First-principles data

C49 TiSi<sub>2</sub>, (001) surface, film thickness 3.6 Å by DFT-PBE (remark: doubtful) -> mean density of states in a window of roughly ±0.2 eV centred on E<sub>F</sub> 0.705 states/eV per atom
ordered Zr<sub>0.5</sub>Ti<sub>0.5</sub>Si in #11, (100) surface, film thickness 5.1 Å by DFT-r2SCAN -> WF 3.7 eV
Al2WMo3 in P2/m by DFT-PBEsol -> calculated electronic band gap 0.0 eV
chalcopyrite MgSiAs<sub>2</sub> by HSE06@PBE -> calculated electronic band gap 1.7 eV; vs experimental value: band gap 1.83 eV
Ga2Al2N2AsP in P2 by DFT-r2SCAN (remark: doubtful) -> mean density of states in a window of roughly ±0.4 eV centred on E<sub>F</sub> 0.059 states/eV per atom
C in #227, (111) surface, 10.3 Å film with H-terminated surfaces by PW91 -> surface energy referenced to the bulk and molecular H<sub>2</sub> -1.033 J/m2
InGa2SbBi2 in P3m1 by SCAN -> mean density of states in a window of roughly ±0.4 eV centred on E<sub>F</sub> 0.105 states/eV per atom
HfZrCN in R3m, (11-20) surface, 9.7 Å film by DFT-PBE -> mean density of states in a window of roughly ±0.2 eV centred on E<sub>F</sub> 0.374 states/eV per atom
1T-HfS<sub>2</sub> in #164 by DFT (LDA) -> calculated electronic band gap 0.9 eV; vs experimental value: band gap 2.0 eV (indirect)
rock-salt ZrN, (110) surface, film thickness 9.7 Å by DFT-PBEsol -> surface formation energy 2.8 J/m2
ZnSnO<sub>3</sub> in #12, (100) surface, film thickness 18.9 Å by LAK -> ionization potential (IP) 6.4 eV
WMoS<sub>3</sub>O in #38 by DFT-PBEsol -> volume 16 Å³ per atom